## C5H5NTe3 (P-1)
HSE06+D3(BJ) results
calculated smallest direct gap: 1.036 eV

## Rb2NaAuH6 (I4/mmm)
r2SCAN results
calculated smallest direct gap: 2.414 eV

## Cu2HgSiSSe3 (Cm)
HSE06 results
calculated smallest direct gap: 1.166 eV
hole effective mass (harmonic mean over directions): 0.330 m_0

## GeF4 (C2/c), +3% biaxial strain in (010), no Poisson relaxation
rVV10 results
calculated smallest direct gap: 5.146 eV

## Ba4Cu2S5O (C2/m)
HSE06 results
calculated smallest direct gap: 0.794 eV

## Y2ZnPtO6 (yttrium zinc platinum oxide) (C2/m)
r2SCANh results
calculated smallest direct gap: 3.236 eV

## Sc2GeSe4 (C2/m)
HSE06 results
calculated smallest direct gap: 1.653 eV

## Li2TeCl6 (P-31m), uniaxially strained by +3% along [1-100]
DSH results
calculated smallest direct gap: 4.479 eV

## SrAg2SnS3Se (P1)
revM06 results
calculated smallest direct gap: 3.546 eV

## B-Ta2O5, -1% equibiaxial strain in (100)
HSE06 results
calculated smallest direct gap: 4.873 eV
strain-induced change in total energy: 2.558 meV atom⁻¹
mean in-plane stress σ_∥ (positive = tensile): -3.083 GPa
expt.: unstrained Ta2O5 (Amm2): band gap 4.0 eV (powder, diffuse reflectance)

## NaAlSe2 (sodium aluminum selenide) (I-42d), uniaxially strained by +1.6% along [110]
DD-PBE0 results
calculated smallest direct gap: 4.215 eV

## gamma-Ge3N4 (Fd-3m)
r2SCAN results
calculated smallest direct gap: 2.684 eV

## GeBi2Te4 (R-3m)
B1WC results
calculated smallest direct gap: 1.238 eV
expt.: band gap 0.2 eV (0 K)

## Au2HgSiS3Se (Cm)
M11 results
remark: doubtful
calculated smallest direct gap: 5.453 eV

## MgAg2SnSe4 (magnesium silver tin selenide) (I-4)
HSE06 results
calculated smallest direct gap: 1.351 eV
hole effective mass (harmonic mean over directions): 0.369 m_0

## In2Se3S2 (Cm)
LDA results
calculated smallest direct gap: 1.558 eV